Calculated properties

rev-vdW-DF2 gives a sheet of ZrSe2 a calculated minimum vertical band gap of 1.098 eV.
GGA-PBEsol gives orthorhombic Fe3Co5 (Pmm2) (+1.6% (010) biaxial strain) (remark: doubtful) a cell volume per atom of 10.4 Å³/atom.
PET-OMat-S (machine-learned potential) predicts that monoclinic Pd2Ni2SiGe3 (Pm) has a ΔH_f of -0.35 eV atom⁻¹.
r²SCAN+rVV10 predicts that Na2CoSnO4 (C2/m) (+1% biaxial strain in the (001) plane) (remark: doubtful) has a hole eff. mass (directional harmonic avg.) of 7.148 m_e.
GGA-PBEsol gives Hg4SiS6 (Cc) a ρ of 6.639 g/cm3, an average nearest-neighbor distance ⟨d_NN⟩ of 2.346 angstrom, a length of lattice vector b of 7.127 angstrom, a conventional-cell β of 110.1 degrees and a mean Hg-site bond distance (CN = 4) of 2.582 angstrom. When it is measured, the density is 6.67 g/cm³ (monoclinic) and a = 12.302, b = 7.103, c = 12.279 Å (powder, on the paper's own axes).
r²SCAN gives tetragonal TiWAgCu2 (I4mm) an a of 2.730 angstrom, a c-axis lattice parameter of 19.42 angstrom, a ρ of 10.71 g/cm3 and an average nearest-neighbor distance ⟨d_NN⟩ of 2.687 angstrom.
GGA-PBE gives pyrochlore lutetium dititanate (-2% (001) biaxial strain) a cell volume per atom of 11.4 Å³/atom.
HSE06@PBE gives an isolated sheet of tungsten(IV) telluride (uniaxial strain of +1.5% parallel to the shortest primitive vector) a calculated minimum vertical band gap of 1.558 eV.
r²SCAN+D3(BJ) predicts that orthorhombic AlBN2 (Pmm2) has an electron effective mass m* of 0.47 m_e.
r²SCAN gives tetragonal NaGa4 (I4/mmm) (-3.6% (001) biaxial strain) a N(E) within ~0.2 eV of E_F of 0.160 states/eV per atom, a strain energy E_s of 20.68 meV per atom and a mean biaxial stress (tension positive) of -4.819 GPa.
GGA-PBEsol predicts that tetragonal perovskite potassium metaniobate (uniaxial strain ∥ [100]: +2.4%, transverse dimensions constant) (remark: without LO-TO splitting) has a highest phonon wavenumber at q = 0 (without LO–TO splitting) of 573 cm⁻¹. As measured, unstrained KNbO3 (orthorhombic perovskite, Amm2) has a highest zone-centre phonon of 600 cm⁻¹ (ceramic, 300 K, Raman).
PBE+U predicts that tetragonal Na2Ni4Zn2O7 (P4_2nm) has a net spin moment of 0.00 μ_B/atom.
MACE-MPA-0 (machine-learned potential) gives monoclinic Sc2GaAlO6 (Cm) (uniaxially strained by -1.5% along [100]) a strain energy E_s of 1.022 meV per atom and a stress along the uniaxial loading direction (positive for tension) of -1.956 GPa.
PBE+U gives orthorhombic CdVF5 (Cmcm) a cell volume per atom of 15.2 Å³/atom.
GGA-PBE predicts that MnZnO2 (I41/amd) has a net spin moment of 1.24 μ_B/atom.
GGA-PBE predicts that tetragonal Ti3MoRuCo (P4mm) (+0.5% (001) biaxial strain) has a N(E) within ~0.2 eV of E_F of 0.776 states/eV per atom, a near-E_F spin polarization of -6.57 %, a highest spin moment of any atom of 0.557 Bohr magnetons, a strain energy E_s of 0.680 meV per atom and a mean biaxial stress (tension positive) of 1.787 GPa.
MACE-MPA-0 (machine-learned potential) gives rhombohedral KScO2 (R-3m) (-1.6% (0001) biaxial strain) a lowest zone-centre optic mode frequency (negative when imaginary) of 115.7 cm⁻¹.
HSE06@PBE predicts that monoclinic AsPN2Cl4 (Cm) (uniaxially strained by +4.5% along [010]) has a calculated energy gap of 4.34 eV.
GGA-PBEsol gives monoclinic HfTaNb2C4 (C2/m) (-3% (001) biaxial strain) a cell volume per atom of 10.8 Å³/atom.
r²SCAN predicts that tetragonal FeZnTe2 (P-4m2) has a highest spin moment of any atom of 3.137 Bohr magnetons.
rVV10 gives cubic trigermanium tetranitride (I-43d) (remark: doubtful: it includes the strain energy of another functional's geometry) a ΔH_f of 0.07 eV atom⁻¹. Experimentally, Ge3N4 (phase not stated) has a formation enthalpy of -68.2 kJ/mol (298 K).
GGA-PBEsol predicts that nickeline (nickel monoarsenide) (P6_3/mmc) (+1% (10-10) biaxial strain) has a lowest zone-centre optic mode frequency (negative when imaginary) of 111.8 cm⁻¹.
GGA-PBEsol predicts that Ta3Al (Pm-3n) has a N(E) within ~0.2 eV of E_F of 1.414 states/eV per atom.
GGA-PBE predicts that tetragonal Ba2ScTaO6 (P4/mmm) (-3.6% biaxial strain in (001), no Poisson relaxation) (remark: without LO-TO splitting) has a highest phonon wavenumber at q = 0 (without LO–TO splitting) of 728 cm⁻¹.
WC predicts that cubic Mn3AlC (Pm-3m) (moments aligned ferromagnetically) has a cell volume per atom of 10.7 Å³/atom.
HSE06@PBE gives an isolated sheet of Sb2Se2Te (under an in-plane biaxial strain of -0.8%) (remark: doubtful) an IP of 5.38 eV.
PET-OMat-S (machine-learned potential) gives Ba2MnMoSe6 (I4/m) (remark: not the ground state) a lowest zone-centre optic mode frequency (negative when imaginary) of -105.4 cm⁻¹.
GGA-PBEsol predicts that D022 VPd3 (I4/mmm) (remark: not the ground state) has a N(E) within ~0.2 eV of E_F of 0.836 states/eV per atom, an average electron speed at the Fermi level of 2.912 10⁵ m/s, a near-E_F spin polarization of 21.51 %, a highest spin moment of any atom of 0.358 Bohr magnetons, a ħω_p (directional average) of 4.098 eV and an intraband plasma energy for polarisation parallel to the basal plane of 4.291 eV.
PET-OMat-S (machine-learned potential) predicts that tetragonal EuSn3 (P4/mmm) has a ΔH_f of -0.50 eV atom⁻¹. Experimentally, EuSn3 (AuCu3 type, Pm-3m) has a formation enthalpy of -50.48 kcal/mol.
GGA-PBEsol gives trigonal CdZnO2 (P3m1) (+1% (0001) biaxial strain) a lowest zone-centre optic mode frequency (negative when imaginary) of 66.74 cm⁻¹.
rev-vdW-DF2 predicts that trigonal NbSi3C4 (P3m1) has a cell volume per atom of 11.4 Å³/atom.
GGA-PBEsol predicts that orthorhombic manganese silicon nitride (Pna2_1) (moments aligned ferromagnetically) has a cell volume per atom of 10.8 Å³/atom. Measurements on MnSiN2 (Pna21) find a volume of 10.83 Å³/atom (diffraction).